{"formula": "orthorhombic Sn3Ti2O10", "sg": "#35", "xc": "r2SCAN", "r2SCAN high-frequency relative permittivity": 5.03}
{"formula": "ZnTe", "sg": "F-43m", "experimental value": "electronic permittivity = 7.28 (300 K)", "xc": "r2SCAN", "r2SCAN high-frequency relative permittivity": 7.88}
{"formula": "Ba(ClO4)2", "sg": "Fddd", "xc": "r2SCAN", "r2SCAN high-frequency relative permittivity": 2.53}
{"formula": "CdIn2Se2S2", "sg": "P-42m", "xc": "r2SCAN", "r2SCAN high-frequency relative permittivity": 6.16}
{"formula": "orthorhombic ThBa2Se4", "sg": "#55", "xc": "r2SCAN", "r2SCAN high-frequency relative permittivity": 5.35}
{"formula": "monoclinic InCuCaTe3", "sg": "#8", "xc": "r2SCAN", "r2SCAN high-frequency relative permittivity": 7.89}
{"formula": "trigonal BaSiTeO6", "sg": "#149", "xc": "r2SCAN", "r2SCAN high-frequency relative permittivity": 3.15}
{"formula": "orthorhombic Be2ZnS3", "sg": "#43", "xc": "r2SCAN", "r2SCAN high-frequency relative permittivity": 5.14}
{"formula": "tetragonal Zn2CdMgS4", "sg": "#82", "xc": "r2SCAN", "r2SCAN high-frequency relative permittivity": 4.97}
{"formula": "tetragonal In3AgP2Se2", "sg": "#115", "xc": "r2SCAN", "r2SCAN high-frequency relative permittivity": 9.17}
{"formula": "wurtzite-derived Zn2PN3", "xc": "r2SCAN", "r2SCAN high-frequency relative permittivity": 5.01}
{"formula": "La4Ga6O15", "sg": "Ima2", "xc": "r2SCAN", "r2SCAN high-frequency relative permittivity": 3.85}
{"formula": "monoclinic lanthanum magnesium titanate", "sg": "#14", "xc": "r2SCAN", "r2SCAN high-frequency relative permittivity": 4.81}
{"formula": "fergusonite lutetium niobate", "sg": "#15", "xc": "r2SCAN", "r2SCAN high-frequency relative permittivity": 4.62}
{"formula": "Lu2ZrO5", "sg": "Cmcm", "xc": "r2SCAN", "r2SCAN high-frequency relative permittivity": 3.71}
{"formula": "Ba4BiAsO", "sg": "I4mm", "xc": "r2SCAN", "r2SCAN high-frequency relative permittivity": 8.17}
{"formula": "monoclinic InCd2AgS4", "sg": "#8", "xc": "r2SCAN", "r2SCAN high-frequency relative permittivity": 6.15}
{"formula": "rhombohedral InZnAsTe", "sg": "#160", "xc": "r2SCAN", "r2SCAN high-frequency relative permittivity": 10.18}
{"formula": "triclinic Ga2Si4O11", "sg": "#1", "xc": "r2SCAN", "r2SCAN high-frequency relative permittivity": 2.51}
{"formula": "tetragonal In2ZnSe2S2", "sg": "#111", "xc": "r2SCAN", "r2SCAN high-frequency relative permittivity": 6.23}
{"formula": "trigonal SnLaSbO6", "sg": "#149", "xc": "r2SCAN", "r2SCAN high-frequency relative permittivity": 3.69}
{"formula": "tetragonal CdCu2O4", "sg": "#88", "xc": "r2SCAN", "r2SCAN high-frequency relative permittivity": 9.68}
{"formula": "chalcopyrite lithium gallium telluride", "xc": "r2SCAN", "r2SCAN high-frequency relative permittivity": 6.63}
{"formula": "orthorhombic CdAg2GeS4", "sg": "#31", "xc": "r2SCAN", "r2SCAN high-frequency relative permittivity": 6.28}
{"formula": "Ca12Be17O29", "sg": "F-43m", "xc": "r2SCAN", "r2SCAN high-frequency relative permittivity": 2.77}
{"formula": "triclinic ZrCa4N4", "sg": "#2", "xc": "r2SCAN", "r2SCAN high-frequency relative permittivity": 5.53}
{"formula": "cubic ordered Cd0.25Zn0.75S", "sg": "#215", "xc": "r2SCAN", "r2SCAN high-frequency relative permittivity": 5.46}
{"formula": "chalcopyrite magnesium silicon phosphide", "experimental value": "electronic permittivity = 7.622 (single crystal, along c, ellipsometry)", "xc": "r2SCAN", "r2SCAN high-frequency relative permittivity": 7.71}
{"formula": "triclinic Nb4ZnLi2O12", "sg": "#1", "xc": "r2SCAN", "r2SCAN high-frequency relative permittivity": 5.04}
{"formula": "Sc4Ti3O12", "sg": "P-1", "xc": "r2SCAN", "r2SCAN high-frequency relative permittivity": 5.36}
{"formula": "YSc3O6", "sg": "Ia-3", "xc": "r2SCAN", "r2SCAN high-frequency relative permittivity": 4.15}
{"formula": "triclinic GaZn3LiS5", "sg": "#1", "xc": "r2SCAN", "r2SCAN high-frequency relative permittivity": 5.09}